{"compound": "rhombohedral La2Ru3Pt", "space_group": "R-3m", "method": "HSE06", "remark": "doubtful: it includes the strain energy of another functional's geometry", "formation energy [eV/atom]": -0.48}
{"compound": "tetragonal HfTaNbC3", "space_group": "P4mm", "method": "PET-OMat-S (machine-learned potential)", "volume [Å³/atom]": 11.7}
{"compound": "tetragonal Nb2Pd", "space_group": "I4/mcm", "system": "biaxially strained by -1.6% in the (001) plane", "method": "HSE06", "lowest optical phonon at the zone centre (negative if imaginary) [cm⁻¹]": 70.03}
{"compound": "tetradymite-type Sb2SeTe2", "system": "+6.75% shear, axes [1-100] and [0001]", "experimental value": "unstrained Sb2SeTe2 (R-3m): band gap = 0.34 eV (296 K, optical transmission)", "method": "sX-LDA", "remark": "doubtful: the gap is so narrow that the bands may be crossed or inverted", "calculated band gap [eV]": 0.05}
{"compound": "tetragonal Zr8Si3Ge", "space_group": "P422", "method": "r2SCAN", "density of states within about 0.4 eV of the Fermi level [states/eV per atom]": 0.497}
{"compound": "rhombohedral potassium hexafluoroantimonate(V) (KSbF6)", "space_group": "R-3", "method": "PBEsol", "shear modulus (Hill average) [GPa]": 6.36, "Young's modulus (Hill average) [GPa]": 16.48, "elastic constant C11 [GPa]": 23.94, "elastic constant C12 [GPa]": 11.39, "elastic constant C13 [GPa]": 6.63}
{"compound": "Sc3Pt2Zn", "space_group": "P4/mmm", "method": "MACE-MPA-0 (machine-learned potential)", "formation energy [eV/atom]": -0.97}
{"compound": "orthorhombic CaLaNiCu", "space_group": "Amm2", "system": "uniaxially strained by -4.5% along [001]", "method": "PET-OMAD-S (machine-learned potential)", "remark": "doubtful: it relaxed to a cell whose proportions differ from the given one's by over 8%; without LO-TO splitting", "highest zone-center phonon frequency [cm-1]": 199}
{"compound": "Pb2Ge3C", "space_group": "Imm2", "method": "HSE06", "lowest optical phonon at the zone centre (negative if imaginary) [cm⁻¹]": 19.74}
{"compound": "rhombohedral InGa5B2Sb8", "space_group": "R3m", "system": "uniaxially strained by -1% along [11-20]", "method": "MACE-MPA-0+D3(BJ) (machine-learned potential)", "energy relative to the unstrained cell [meV/atom]": 0.505, "uniaxial stress, positive in tension [GPa]": -0.601}
{"compound": "rhombohedral Y3AlSb4", "space_group": "R3m", "method": "SevenNet-0 (machine-learned potential)", "elastic constant C44 [GPa]": 3.79, "Poisson's ratio (Hill average)": 0.423, "longitudinal speed of sound in a polycrystal [km/s]": 3.295, "transverse speed of sound in a polycrystal [km/s]": 1.200, "elastic Debye temperature [K]": 120.5}
{"compound": "W2Nb", "space_group": "Cmcm", "system": "-2.4% biaxial strain in the (100) plane", "method": "PET-OMAD-S (machine-learned potential)", "volume [Å³/atom]": 15.9}
{"compound": "Li2Be2PSb", "space_group": "P4mm", "method": "r2SCAN", "remark": "doubtful", "lattice thermal conductivity along the c axis at 300 K [W/(m K)]": 2.348}
{"compound": "cubic K2RbIrH6", "space_group": "Fm-3m", "method": "r²SCAN+D3(BJ)-ATM", "mean electron effective mass [m_e]": 0.48}
{"compound": "orthorhombic copper germanium sulphide (Cu2GeS3)", "space_group": "Imm2", "system": "uniaxially strained by +1.2% along [001]", "method": "SOGGA", "volume [Å³/atom]": 17.8}
{"compound": "MnAlIn", "space_group": "Imma", "method": "r²SCAN+SOC", "remark": "not the ground state", "density of states within about 0.4 eV of the Fermi level [states/eV per atom]": 0.503, "largest spin moment on one atom [μB]": 3.256, "largest orbital moment on one atom, in size [μB]": 0.009}
{"compound": "monoclinic Ba2LaTaO6", "space_group": "C2/m", "system": "P = 10 GPa", "method": "HSE06", "remark": "without LO-TO splitting", "highest zone-center phonon frequency [cm-1]": 848}
{"compound": "MgScNO", "space_group": "P4/mmm", "system": "at 5 GPa", "method": "r2SCAN", "calculated smallest direct gap [eV]": 1.236}
{"compound": "tetragonal Y6Pd2LiHg3", "space_group": "I4mm", "method": "HSE06", "volume [Å³/atom]": 24.1}
{"compound": "HfZrO", "space_group": "P3m1", "method": "LDA", "volume [Å³/atom]": 15.0}
{"compound": "tetragonal LaTeCl", "space_group": "P4/nmm", "method": "QSGW", "calculated smallest direct gap [eV]": 1.666}
{"compound": "rhombohedral SrRhF6", "space_group": "R-3", "system": "constrained to the CaRhF6 lattice", "method": "r2SCAN", "lowest optical phonon at the zone centre (negative if imaginary) [cm⁻¹]": 110.4}
{"compound": "orthorhombic Pd2B", "space_group": "Pnnm", "system": "uniaxially strained by +1% along [001]", "method": "PBEsol", "lowest optical phonon at the zone centre (negative if imaginary) [cm⁻¹]": 99.61}
{"compound": "CaC2-type strontium dicarbide", "system": "biaxially strained by +1.2% in the (110) plane", "method": "SevenNet-l3i5 (machine-learned potential)", "energy relative to the unstrained cell [meV/atom]": 2.241, "mean in-plane stress, positive in tension [GPa]": 1.504}
{"compound": "BaMg2Sb2", "space_group": "I4/mmm", "method": "B1WC", "calculated band gap [eV]": 1.07}
{"compound": "Cd3HgSeTe3", "space_group": "Pmm2", "method": "PBEsol", "volume [Å³/atom]": 32.6}
{"compound": "Zr3In2Zn", "space_group": "P4/mmm", "method": "r²SCAN+SOC", "volume [Å³/atom]": 20.7}
{"compound": "trigonal Ge6SSeTe4", "space_group": "P3m1", "method": "rVV10", "mean electron effective mass [m_e]": 0.26}
{"compound": "rhombohedral LaTaC2", "space_group": "R-3m", "method": "r²SCAN+SOC", "formation energy [eV/atom]": -0.35}
{"compound": "hexagonal Ga3P2As", "space_group": "P63mc", "method": "PBEsol", "remark": "without LO-TO splitting", "highest zone-center phonon frequency [cm-1]": 378}
{"compound": "rhombohedral CdZn4S3Te2", "space_group": "R3m", "system": "(11-20) biaxial strain, ε_∥ = +1.5%, ε_⊥ = 0", "method": "r2SCAN", "lowest optical phonon at the zone centre (negative if imaginary) [cm⁻¹]": 29.88}
{"compound": "rhombohedral MgZnSeTe", "space_group": "R3m", "method": "PBEsol", "lowest optical phonon at the zone centre (negative if imaginary) [cm⁻¹]": 46.64, "mean electronic relative permittivity": 6.630, "long-wavelength refractive index (mean over directions)": 2.575}